formula & symmetry & case & theory & remark & result & experiment \\
\hline
hexagonal PtNi$_5$ & P$\bar{6}$m2 & +1.5% (0001) biaxial strain, out-of-plane dimension fixed & HSEsol & - & net moment 1.0 μB/atom & - \\
Rb3PSe4 & I-43m & - & hybrid DFT (HSE06) & - & volume 36 Å³/atom & - \\
tetragonal Ba$_2$CuN$_2$ & I4/mmm & with the lattice vectors of Ca$_2$CuN$_2$ & DFT-PBEsol & - & density of states within about 0.2 eV of the Fermi level 0.317 states/eV per atom; Drude plasma energy (mean over directions) 4.514 eV; Drude plasma energy (in the basal plane) 5.376 eV; Drude plasma energy (along c) 1.819 eV; resistivity times mean free path, ρλ (mean over directions) 15.68 10⁻¹⁶ Ω m²; resistivity times mean free path, ρλ (in the basal plane) 11.39 10⁻¹⁶ Ω m² & - \\
tetragonal Sc$_3$Ag$_2$Zn & P4/mmm & - & PBEsol+SOC & - & density of states within about 0.2 eV of the Fermi level 0.863 states/eV per atom & - \\
monoclinic SrCa$_3$Ge$_2$O$_8$ & Pm & - & hybrid DFT (HSE06) & - & mean distance from the Ge site to its 6 nearest neighbours 1.970 Å & - \\
orthorhombic TiIr & Pmma & - & v2-sregTM & - & density of states within about 0.2 eV of the Fermi level 0.813 states/eV per atom; mean Fermi velocity 4.149 10⁵ m/s & - \\
tetragonal MoPt & P4/mmm & - & PBEsol+DMFT & - & largest lasting moment of a d shell in the paramagnet 0.153 μB; largest instantaneous moment of a d shell 1.771 μB; mass enhancement of the quasiparticles 1.116 & - \\
tetragonal Y$_2$CuSn & P4/mmm & with the lattice vectors of Y$_2$AgSn & LDA (VWN) & - & theoretical band gap 0.0 eV & - \\
NiCuIn & Amm2 & - & DFT (r2SCAN) & - & density 8.204 g/cm³; mean distance to the nearest neighbour 2.498 Å; lattice constant a 4.205 Å; lattice constant b 5.224 Å; lattice constant c 8.739 Å; mean distance from the In site to its first shell of neighbours 2.627 Å & - \\
orthorhombic ZrV$_2$O$_4$ & Imma & - & DFT-PBEsol & - & lowest optical phonon at the zone centre (negative if imaginary) -122.4 cm⁻¹ & - \\
body-centered cubic potassium & - & biaxially strained by +1% in the (001) plane & MACE-MPA-0 (machine-learned potential) & - & energy relative to the unstrained cell 0.180 meV/atom; mean in-plane stress, positive in tension 0.037 GPa & - \\
trigonal TlGa$_4$AlP$_6$ & P3m1 & - & PET-OMat-S (machine-learned potential) & - & energy of formation -0.3 eV/atom & - \\
Hf6N2O & P-31m & at 2.5 GPa & r2SCAN+rVV10 & - & density of states within about 0.2 eV of the Fermi level 0.626 states/eV per atom & - \\
trigonal MgCd$_3$Hg$_2$Te$_6$ & P3m1 & uniaxially strained by +3.6% along [1$\bar{1}$00] & DFT-PBEsol & - & energy relative to the unstrained cell 5.252 meV/atom; uniaxial stress, positive in tension 1.384 GPa & - \\
orthorhombic V$_3$MoSi$_2$ & Fmm2 & - & MACE-MPA-0 (machine-learned potential) & - & shear modulus (Hill average) 81.97 GPa; Young's modulus (Hill average) 214.8 GPa; Poisson's ratio (Hill average) 0.310; longitudinal speed of sound in a polycrystal 6.867 km/s; transverse speed of sound in a polycrystal 3.601 km/s; elastic Debye temperature 505.4 K & - \\
cubic Mn$_2$CoAl & F$\bar{4}$3m & biaxially strained by +3% in the (110) plane & N12 & doubtful & net moment 0.5 μB/atom & unstrained Mn2CoAl (inverse Heusler, F-43m): saturation moment per atom = 0.487 μB (arc-melted) \\
tetragonal Li$_2$Be$_2$PAs & P4mm & - & DFT (r2SCAN) & - & mean electron mass 0.32 m_e & - \\
monoclinic Al$_3$GaO$_6$ & Pc & uniaxially strained by -2% along [010] & hybrid DFT (HSE06) & - & theoretical smallest direct gap 6.407 eV & Al3GaO6 (alloy, R-3c): band gap = 7.88 eV (film, XPS energy-loss onset) \\
SrMg2H6 & P4/mmm & - & optB86b-vdW & - & bulk modulus 43 GPa & - \\
monoclinic Mg$_2$Sn$_2$Se$_3$Te & Cm & - & GLLB-SC & - & theoretical smallest direct gap 1.279 eV & - \\
SrTi2C2 & I4/mmm & - & MACE-MPA-0 (machine-learned potential) & - & volume 17 Å³/atom & - \\
tetragonal HfZr$_2$Au & P4/mmm & - & WC & - & volume 21 Å³/atom & - \\
Ga2AlBSb4 & P3m1 & -2% biaxial strain in the (0001) plane & rev-vdW-DF2 & - & density of states within about 0.2 eV of the Fermi level 0.058 states/eV per atom; energy relative to the unstrained cell 8.406 meV/atom; mean in-plane stress, positive in tension -2.517 GPa & - \\
rhombohedral Ti$_2$CAs & R3m & - & SevenNet-0 (machine-learned potential) & - & bulk modulus 155 GPa & - \\
monoclinic Bi$_3$SbIn$_4$O$_{12}$ & Pm & - & DFT (r2SCAN) & - & highest zone-centre vibration of the computed cell 566.6 cm⁻¹; energy of mixing from BiInO3 and SbInO3 in the Pnma structure 3.143 meV/atom & - \\
MgGeTeO6 & P312 & - & hybrid DFT (HSE06) & doubtful & hole mass (harmonic mean over directions) 3.175 m_e & - \\
hexagonal Pt$_5$In & P$\bar{6}$2m & biaxially strained by -1.6% in the (0001) plane & DFT (r2SCAN) & - & lattice constant a 4.799 Å; lattice constant c 4.746 Å; density 19.12 g/cm³; mean distance to the nearest neighbour 2.751 Å; shortest distance from Pt to its first shell of neighbours 2.730 Å; longest distance from Pt to its first shell of neighbours 2.889 Å & - \\
MgHgTe2 & P-4m2 & - & WC & - & highest zone-centre vibration of the computed cell 261.8 cm⁻¹; energy of mixing from HgTe and MgTe in the F-43m structure 16.21 meV/atom & - \\
tetragonal Mo$_4$Ag & I4/m & - & EAM (force field) & - & elastic constant C44 100.5 GPa; Poisson's ratio (Hill average) 0.280; longitudinal speed of sound in a polycrystal 5.659 km/s; transverse speed of sound in a polycrystal 3.130 km/s; elastic Debye temperature 410.5 K & - \\
monoclinic NiV$_2$Te$_4$ & C2/m & - & MACE-MPA-0 (machine-learned potential) & without LO-TO splitting & top optical phonon 218 cm-1 & - \\
hexagonal SrMg$_3$Ag$_2$ & P6/mmm & - & OFR2 & - & energy of formation -0.2 eV/atom & - \\
orthorhombic ZrWSi & Fmmm & - & DFT (LDA) & doubtful: it includes the strain energy of another functional's geometry & energy of formation -0.5 eV/atom & - \\